Calculated properties

PBEsol gives a (11-20)-oriented delafossite silver aluminate surface (R-3m) (4.4 Å slab) a calculated bandgap of 1.4 eV. As measured, bulk AgAlO2 (R-3m) has an optical gap of 3.6 eV (powder, diffuse reflectance).

PBEsol predicts that the (001) surface of Ni3Sn2Sb2 (C2/m) (10.2 Å film) has a work function φ of 4.5 eV.

PBE predicts that tellurium on the phosphorus site (Te_P) in zinc-blende gallium phosphide (substitution level 1/16) (remark: doubtful: it includes the strain energy of another functional's geometry) has an energy of substitution of 1.5 eV.

PBEsol predicts that a (010)-oriented Al3Ga2P2As3 surface (Cm) (7.9 Å slab) has a surface energy σ of 0.8 J m⁻².

PBEsol predicts that a neutral vacancy on the magnesium sublattice (V_Mg) (site 3 of 3) in ordered Mg0.375Zn0.625S (Pm) (32-atom simulation cell) (remark: doubtful: the moment doesn't fit the electron count, so bands are partly filled on this k-mesh) has a net μ_spin per cell of 1.013 Bohr magnetons and a highest spin magnetic moment among all atomic sites of 0.229 Bohr magnetons.

HSE06@PBE gives the (001) surface of HfO2 (Pbca) (15.3 Å film) an electron affinity χ of 3.0 eV. Experimentally, HfO2 (phase not stated) has an electron affinity of 2.5 eV.

LDA gives gallium on the silicon site (Ga_Si) in alpha-quartz silica (P3121) (substitution level 1/9) a calculated largest E_g near the Fermi energy of 5.340 eV and a calculated highest occupied to lowest unoccupied eigenvalue gap of 0.000 eV. When undoped SiO2 (quartz, P3121) is measured, the band gap is 9.0 eV (approximate).

r2SCAN predicts that a neutral vacancy on the gallium sublattice (V_Ga) (site 1 of 3) in ordered In0.5Ga0.5P (Cm) (36-atom simulation cell) (remark: doubtful: the moment doesn't fit the electron count, so bands are partly filled on this k-mesh) has a net μ_spin per cell of 1.725 Bohr magnetons and a highest spin magnetic moment among all atomic sites of 0.236 Bohr magnetons.